Task: estimate the LDA (VWN) result for the (001) surface of rock-salt TiN (Fm-3m) (12.7 Å film) (remark: doubtful: it includes the strain energy of another functional's geometry).
Answer: surface energy 1.72 J/m2

Task: estimate the PBE+D3 result for CaAs2O6 (P-31m).
Answer: formation energy -1.66 eV/atom

Q: What does PBEsol give for Rb3Ge3BrCl2I6 (Cm)?
A: The electron effective mass is 0.09 m_e.

Task: estimate the HSE06@PBE result for neutral antisite Mo on the W sublattice in ordered W0.5Mo0.5Se2 (P-6m2) (24-atom simulation cell, +3% equibiaxial strain parallel to (0001)).
Answer: computed widest gap near the Fermi level 1.078 eV and computed gap between filled and empty levels 1.078 eV
As measured, W0.5Mo0.5Se2 (monolayer, P63/mmc) has an optical gap of 1.57 eV (monolayer, 300 K, photoluminescence).

Task: estimate the PBE result for the (001) surface of AgO (I41/a) (6.9 Å film).
Answer: work function 4.33 eV

Q: What does MACE-MPA-0 (machine-learned potential) give for Pb substituting for In (site 1 of 2) in AgCuIn2Te4 (I-4) (1 in 8)?
A: The substitution energy is 0.68 eV.

Task: estimate the PET-OMat-S+D3(BJ) (machine-learned potential) result for a neutral In-on-Te antisite (next to 2 Bi and 1 In) in a sheet of BiIn2SbTe6 (20-atom cell, from the pure elements).
Answer: formation energy 0.99 eV

Q: What does PBE give for La on the Cd site in ordered Cd0.5Zn0.5O (P3m1) (1 out of 9)?
A: The substitution energy is -4.91 eV.

Q: What does PBE+D3 give for Cl on the Te site (next to 3 Ga) in ordered In0.5Ga0.5Te (P-6m2) (1 out of 16)?
A: The computed widest gap near the Fermi level is 0.211 eV and the computed gap between filled and empty levels is 0.000 eV.

Task: estimate the PBE result for a (100)-oriented surface of orthorhombic perovskite SrZrO3 (Pnma) (5.9-Å-thick slab).
Answer: surface energy 0.97 J/m2

Task: estimate the PBE result for the (11-20) surface of ScAuGa (P63mc) (8.9 Å film).
Answer: mean distance to the nearest neighbour 2.691 Å, distance between the film's outermost nuclei 7.208 Å and shortest distance between two atoms 2.558 Å

Q: What does PBEsol+D3(BJ) give for In2Al3GaN6 (Cm)?
A: The volume is 12.1 Å³/atom.

Task: estimate the optB88-vdW result for a (010)-oriented surface of SrHfRu4Si4 (C2/m) (8.3-Å-thick slab).
Answer: computed band gap 0.00 eV

Task: estimate the MACE-MPA-0+D3(BJ) (machine-learned potential) result for a (010)-oriented surface of NaNO2 (Imm2) (11.0-Å-thick slab).
Answer: surface energy 0.55 J/m2

Q: What does PBEsol give for P substituting for Ge (site 1 of 7) in SnGe7C4 (Cm) (1 in 21)?
A: The substitution energy is 0.83 eV.

Q: What does LDA give for a (100)-oriented surface of TiSi (Cmmm) (9.1-Å-thick slab)?
A: The work function is 4.11 eV.

Task: estimate the LDA result for a (110)-oriented surface of white tin (Sn) (8.4-Å-thick slab).
Answer: work function 4.60 eV
Measurements on Sn (I41/amd) find a work function of 4.38 eV (average of many determinations).

Q: What does PBEsol give for InGaAlAs3 (Imm2)?
A: The volume is 24.5 Å³/atom.

Task: estimate the PET-OMAD-S (machine-learned potential) result for the (10-10) surface of wurtzite InP (P63mc) (14.2 Å film).
Answer: surface energy 0.61 J/m2
Experimentally, InP (F-43m) has a surface energy of 0.86 J/m² ((110) face, fracture surface energy).

Q: What does PET-OMat-S (machine-learned potential) give for C40 TaGe2?
A: The formation energy is -0.23 eV/atom.

Q: What does HSE03 give for a (11-20) film of CdS (about 8 Å thick)?
A: The computed band gap is 2.72 eV.

Q: What does HSE06@PBE give for a (001)-oriented surface of Ge (P4_32_12) (film thickness: 10.5 Å, termination: H)?
A: The ionization potential is 5.31 eV.

Q: What does LDA give for neutral antisite Ge on the Co sublattice in B20 CoGe (supercell size: 32 atoms) (remark: doubtful)?
A: The net spin moment of the cell is 0.009 μB and the largest spin moment on one atom is 0.001 μB.

Q: What does PBEsol give for the (11-20) surface of HfZrCN (R3m) (4.9 Å film)?
A: The surface energy is 3.52 J/m2.

Q: What does PBE give for a (100)-oriented surface of Cd2ZnTe3 (I-4m2) (4.6-Å-thick slab)?
A: The mean distance to the nearest neighbour is 2.693 Å, the distance between the film's outermost nuclei is 2.795 Å and the shortest distance between two atoms is 2.592 Å.

Task: estimate the PBEsol result for Hg2ZnSTe2 (Imm2) (remark: without LO-TO splitting).
Answer: highest zone-center phonon 231 cm-1

Q: What does PBE give for a (11-20)-oriented surface of NiFe (R-3m) (7.6-Å-thick slab)?
A: The work function is 4.21 eV.

Task: estimate the r2SCAN result for the neutral O self-interstitial in TiVO4 (Pc) (supercell size: 36 atoms).
Answer: density of states within about 0.4 eV of the Fermi level 0.163 states/eV per atom, spin polarisation near the Fermi level 99.12 %, net spin moment of the cell 6 μB and largest spin moment on one atom 0.924 μB

Task: estimate the PET-OMat-S (machine-learned potential) result for Ga on the Si site (next to 2 Ge, 3 Mo, 3 Si and 2 W) in W2MoGe2Si4 (Cm) (1 out of 12).
Answer: substitution energy 0.51 eV

Q: What does PBE give for Bi substituting for Te (next to 3 Ti) in a sheet of TiPtSe2Te2 (1 in 8) (remark: doubtful)?
A: The work function is 4.91 eV.

Task: estimate the rev-vdW-DF2 result for a 2D sheet of CrSeTe (P3m1) (2-layer).
Answer: magnetic moment 0.79 μB/atom

Task: estimate the PBEsol result for the (11-20) surface of wurtzite CdTe (P63mc) (9.2 Å film).
Answer: ionization potential 5.41 eV
As measured, CdTe (F-43m) has an ionisation energy of 5.8 eV.